{"compound": "Cs2CdSnCl6", "space_group": "Fm-3m", "method": "PBEsol+D3", "theoretical bandgap [eV]": 1.56}
{"compound": "KNaZn2P2", "space_group": "P-3m1", "method": "HSE", "theoretical bandgap [eV]": 1.85}
{"compound": "PtIr2Cu", "space_group": "P4/mmm", "method": "PBEsol+SOC", "theoretical bandgap [eV]": 0.00}
{"compound": "Ta4C3Si", "space_group": "Pmm2", "system": "lattice parameters set to Mo4C3Si values", "method": "HISS+SOC", "theoretical bandgap [eV]": 0.00}
{"compound": "Au2Ag3", "space_group": "Immm", "method": "HSE", "theoretical bandgap [eV]": 0.00}
{"compound": "CaZrP2", "space_group": "R-3m", "method": "r2SCAN+SOC", "theoretical bandgap [eV]": 0.00}
{"compound": "TiWPtAl3", "space_group": "Amm2", "method": "DFT-LDA", "theoretical bandgap [eV]": 0.00}
{"compound": "ZrS", "space_group": "Cmcm", "expt.": "ZrS (NaCl type, Fm-3m): band gap 0 eV (a metal, no gap)", "method": "OFR2", "theoretical bandgap [eV]": 0.00}
{"compound": "ZnAsP", "space_group": "C2", "method": "HSE", "theoretical bandgap [eV]": 1.25}
{"compound": "Mg3ZnO4", "space_group": "Cmmm", "method": "AM05", "theoretical bandgap [eV]": 3.28}
{"compound": "W3TiC4", "space_group": "Pmm2", "method": "HISS+SOC", "theoretical bandgap [eV]": 0.00}
{"compound": "LiAsF6", "space_group": "Fm-3m", "method": "GGA-PBEsol", "theoretical bandgap [eV]": 5.24}
{"compound": "AsNS2F6", "space_group": "C2/m", "method": "HSE06+D3(BJ)", "theoretical bandgap [eV]": 3.44}
{"compound": "Cs2OsO2F4", "space_group": "C2/m", "system": "under uniaxial strain of +2.4% in the [001] direction", "method": "HSE", "theoretical bandgap [eV]": 3.17}
{"compound": "SiGeO4", "space_group": "I-4", "method": "HSE", "theoretical bandgap [eV]": 6.80}
{"compound": "Gd4Pd3PtBi4", "space_group": "P-43m", "method": "r²SCAN", "theoretical bandgap [eV]": 0.00}
{"compound": "Cs3Ag2I", "space_group": "P4/mmm", "method": "HSE", "theoretical bandgap [eV]": 0.47}
{"compound": "Ga4Te3Se", "space_group": "P3m1", "system": "under an applied pressure of 4.5 GPa", "method": "M08-HX", "theoretical bandgap [eV]": 2.63}
{"compound": "LiSrAs", "space_group": "P4/nmm", "method": "PBE0", "theoretical bandgap [eV]": 2.11}
{"compound": "Ag2ZnGeSeS3", "space_group": "Cm", "method": "HSE", "theoretical bandgap [eV]": 1.42}
{"compound": "CsMgZn3P3", "space_group": "Pmm2", "method": "GGA-PBEsol", "theoretical bandgap [eV]": 0.44}
{"compound": "Na3In3SeS5", "space_group": "P31m", "system": "under an applied pressure of 1.5 GPa", "method": "GGA-PBEsol", "theoretical bandgap [eV]": 1.85}
{"compound": "CuMnSb", "space_group": "P4/nmm", "expt.": "CuMnSb (F-43m): band gap 0 eV (a metal, no gap)", "method": "PBEsol+DMFT", "theoretical bandgap [eV]": 0.00}
{"compound": "LiInTe2", "space_group": "R-3m", "expt.": "LiInTe2 (tetragonal, I-42d): band gap 1.5 eV (direct)", "method": "r²SCAN", "remark": "doubtful: the gap is so narrow that the bands may be crossed or inverted", "theoretical bandgap [eV]": 0.06}
{"compound": "Cr2MoRh6Pt3", "space_group": "C2/m", "method": "GGA-PBEsol", "theoretical bandgap [eV]": 0.00}
{"compound": "Li2GeSe2Te", "space_group": "Imm2", "method": "HSE", "theoretical bandgap [eV]": 1.82}
{"compound": "TiCoPtAl", "space_group": "F222", "method": "HSE", "theoretical bandgap [eV]": 0.00}
{"compound": "Ba2CdBi2", "space_group": "Cmc21", "method": "HSE12s", "theoretical bandgap [eV]": 0.46}
{"compound": "Ca2Ga3Si", "space_group": "Cm", "method": "GGA-PBEsol", "theoretical bandgap [eV]": 0.00}
{"compound": "Sr2LuAsO6", "space_group": "C2/m", "method": "AM05", "theoretical bandgap [eV]": 3.25}
{"compound": "double perovskite Sr2AlTaO6", "space_group": "Fm-3m", "system": "under uniaxial strain of +2.4% in the [001] direction, other dimensions fixed", "method": "HSE", "theoretical bandgap [eV]": 5.16}
{"compound": "1T-HfS2", "space_group": "P-3m1", "system": "under uniaxial strain of +0.75% in the [11-20] direction", "expt.": "HfS2 (P-3m1): band gap 1.96 eV (n-type)", "method": "HSE06+D3(BJ)", "theoretical bandgap [eV]": 1.85}